Simulation summary

Compound  Symmetry  Case  Method  Calculated bandgap energy [eV]  measured
MoSeS  C2/m, monoclinic  -  HSE06@PBE  1.19  MoSeS (P3m1): band gap = 1.96 eV (film, 1 layer, 13 K, scanning tunnelling spectroscopy)
polar orthorhombic HfO2  Pca2_1, orthorhombic  (1 0 0) facet, slab thickness = 5.3 Å  HSE06@PBE  5.92  bulk HfO2 (phase not stated): band gap = 6.0 eV
alpha-SnS  Pnma  (010) surface, 10.1 Å film  DFT-HSE06  1.38  bulk SnS (orthorhombic, Pnma): band gap = 1.08 eV
wurtzite AlP  P6_3mc, hexagonal  (10-10) facet, slab thickness = 13.4 Å  DFT-PBEsol  1.65  bulk AlP (phase not stated): band gap = 2.45 eV (approximate)
B1 PbSe  -  (0 0 1) facet, slab thickness = 9.3 Å  DFT-PBEsol  0.77  bulk PbSe (cubic, Fm-3m): band gap = 0.27 eV (300 K)
L10 PdZn  P4/mmm, tetragonal  (1 0 1) facet, slab thickness = 13.3 Å  DFT-PBE  0.00  -
beta-Sn  I4_1/amd, tetragonal  -  DFT (LDA)  0.00  band gap = 0 eV (a metal, no gap)
ordered Hf0.5Zr0.5N  P-6m2, hexagonal  (11-20) facet, slab thickness = 9.4 Å  DFT-r2SCAN  0.00  -
δ′-Ti2N  I41/amd  -  DFT-PBEsol  0.00  -
BiSbSeTe2  R3m, rhombohedral  -  HSEsol  0.23  -
skippenite (Bi2Se2Te)  R-3m, rhombohedral  -  HSE06@PBE  0.95  Bi2Se2Te (alloy, R-3m): band gap = 0.25 eV (ARPES at 10-80 K)
3R-NbSe2  R3m, rhombohedral  ultrathin sheet, 2 monolayers  DFT-r2SCAN  0.00  bulk NbSe2 (2H, P63/mmc): band gap = 0 eV (a metal, no gap)
InGaAlSb3  Cm  (010) surface, 6.6 Å film  DFT-PBEsol  0.00  -
ordered SnS0.5Se1.5  Pc, monoclinic  -  HSE06@PBE  1.39  -
Al2O3  R3m, rhombohedral  (11-20) facet, slab thickness = 10.6 Å  HSE06@PBE  5.01  bulk Al2O3 (phase not stated): band gap = 8.8 eV
ordered Ba0.5Sr0.5O  P4/mmm, tetragonal  -  GW (G0W0 from PBE)  3.54  -